First-principles data

| formula | symmetry | case | method | result | experimental value |
|---|---|---|---|---|---|
| Sr2NiWO6 | I4/m | - | r2SCAN | max. atomic moment 1.66 Bohr magnetons; Js 0.00 T; energy by which FM order is favored over the best competing order -24 meV per magnetic atom | ordered moment 1.9 μB (tetragonal B-site ordered double perovskite, for Ni, 1.5 K, neutron powder diffraction) |
| trigonal Al₃Cu₂ | P-3m1, No. 164 | - | r2SCAN | ΔEf -0.19 eV atom⁻¹ | - |
| monoclinic In₃La₂Pt₄ | C2/m, No. 12 | neutral La-site vacancy, La-rich | r2SCAN | formation energy E_f 4.26 eV | - |
| tetragonal GeIn₂Se | I-42d, No. 122 | - | r2SCAN | ΔEf -0.34 eV atom⁻¹ | - |
| hexagonal Ni₃SiTi₂ | P6₃/mmc, No. 194 | (10-10) surface plane, no spin | PBEsol | E_surf 2.60 J/m² | - |
| tetragonal HfN₄Zr₄ | I4/m, No. 87 | - | PBEsol | ΔEf -1.75 eV atom⁻¹ | - |
| orthorhombic O₄Sr₂Th | Pbam, No. 55 | - | PBEsol | theoretical lowest direct bandgap 3.52 eV | - |
| monoclinic Ga₁₅Ge₄RhSb₈Te₄ | Cm, No. 8 | - | r2SCAN+rVV10 | density 5.61 g/cm^3; ΔE vs. competing phases 89 meV atom⁻¹; atomization energy per atom 3.30 eV atom⁻¹; total DOS at the Fermi energy 0.16 per eV per atom | - |